| formula | symmetry | functional | result | measured |
|---|---|---|---|---|
| orthorhombic Cl$_4$CrTl$_2$ | Cmce | r2SCAN+rVV10 | ΔH$_f$ -1.33 eV/atom | - |
| cubic Br$_6$Cs$_2$Se | Fm-3m | r2SCAN+rVV10 | mass density 4.49 g cm⁻³; energy relative to competing phases -103 meV atom⁻¹; E$_{coh}$ per atom 2.57 eV/atom | - |
| tetragonal AlCu$_5$Mn$_2$ | P4/mmm | DFT (r2SCAN) | magnetization M 0.98 μ_B/atom | - |
| trigonal Cl$_6$NaVW | P312 | r2SCAN+U+rVV10 | ΔH$_f$ -1.45 eV/atom | - |
| trigonal Al$_2$MoTi$_3$ | P-3m1 | DFT (PBE) | ΔH$_f$ -0.34 eV/atom | - |
| tetragonal BeF$_2$ | I4/mcm | r2SCAN+rVV10 | ΔH$_f$ -3.33 eV/atom | BeF2 (phase not stated): formation enthalpy = -1027 kJ/mol (298 K) |
| Li3Sc3Ni2Sn3 | I-4m2 | DFT (r2SCAN) | ΔH$_f$ -0.54 eV/atom | - |
| SrGe2 | Imma | DFT (r2SCAN) | average volume per atom 25.6 Å3/atom | SrGe2 (P-3m1): volume = 25.11 Å³/atom (diffraction) |
| Cs4RbAu5 | I4/m | DFT (PBE) | average volume per atom 50.0 Å3/atom | - |
| hexagonal FeGaU | P-62m | DFT (r2SCAN) | magnetization M 0.20 μ_B/atom | - |
| trigonal Cu$_2$LiP$_2$Y | P-3m1 | DFT (r2SCAN) | magnetization M 0.00 μ_B/atom | - |
| tetragonal BaHN | I4mm | r2SCAN+rVV10 | average volume per atom 17.1 Å3/atom | - |
| triclinic CH$_3$PCl$_3$ | P1 | DFT (r2SCAN) | ΔH$_f$ -0.53 eV/atom | - |
| KTiF₄ | Cmcm, no. 63 | r2SCAN+U | calculated energy band gap 2.19 eV | - |
| Cu₂ZnTcO₆ | P1̄, no. 2 | DFT (r2SCAN) | mass density 6.13 g cm⁻³; energy relative to competing phases 132 meV atom⁻¹; E$_{coh}$ per atom 4.38 eV/atom; D(E$_F$) 0.16 per eV per atom | - |
| BaCuCrS3 | Cmcm | DFT (r2SCAN) | mass density 4.82 g cm⁻³; energy relative to competing phases 18 meV atom⁻¹; E$_{coh}$ per atom 4.36 eV/atom | - |